* WMoSSe3 (space group P21/m), 2D slab, 1 monolayer: HSE06 calculated smallest direct gap 2.037 eV
* BeCdHgTe3 (space group Cm), (010) surface, 8.7 Å film: HSE06 calculated smallest direct gap 2.150 eV
* SrWO4 (space group Cmc21), (010) surface, 14.5 Å film: HISS calculated smallest direct gap 4.652 eV
* Ca2SnTe3(11-20) slab (space group P-3m1), 8.9 Å slab: PBEsol calculated smallest direct gap 1.453 eV
* HgP2 (space group P43212), (100) surface, 7.9 Å film: HSEsol (remark: doubtful: the gap is so narrow that the bands may be crossed or inverted) calculated smallest direct gap 0.157 eV
* Pb2SSe(110) slab (space group I41/amd), 8.5 Å slab: PBEsol calculated smallest direct gap 1.200 eV [lab value: bulk PbS0.5Se0.5 (alloy, Fm-3m): band gap 0.33 eV (300 K)]
* lithium indium disulfide(100) slab (space group Pna21), 6.9 Å slab: HISS calculated smallest direct gap 3.365 eV [lab value: bulk LiInS2 (Pna21): band gap 3.57 eV (298 K)]
* cesium tetrabromogallate(100) slab (space group Pnma), 12.2 Å slab: HSE12 calculated smallest direct gap 5.173 eV
* ZnTe (space group P6422), (11-20) surface, 11.4 Å film: HSE06 calculated smallest direct gap 1.191 eV [lab value: bulk ZnTe (zincblende, F-43m): band gap 2.28 eV (300 K)]
* InAl2P2As(010) slab (space group Cm), 10.0 Å slab: HSEsol calculated smallest direct gap 1.936 eV
* monoclinic wolframite scandium orthoniobate(110) slab, 3.7 Å slab: HSE06 calculated smallest direct gap 5.008 eV [lab value: bulk ScNbO4 (monoclinic wolframite-type, P2/c): band gap 4.8 eV (powder, UV-vis diffuse reflectance)]
* aluminium antimonide(001) slab (space group P42/mnm), 10.9 Å slab: PBEsol calculated smallest direct gap 1.080 eV [lab value: bulk AlSb (F-43m): smallest direct gap 2.22 eV (300 K, optical)]
* CdHg4Se4Te(100) slab (space group I-4m2), 6.6 Å slab: HSE06 calculated smallest direct gap 1.196 eV
* SbSeCl (space group P3m1): HSE12 calculated smallest direct gap 1.654 eV
* germanium(100) slab (space group P43212), H-capped slab of thickness 14.8 Å: WC calculated smallest direct gap 0.932 eV
* K2LaReN4 (space group I-4): MS-B86bl calculated smallest direct gap 2.453 eV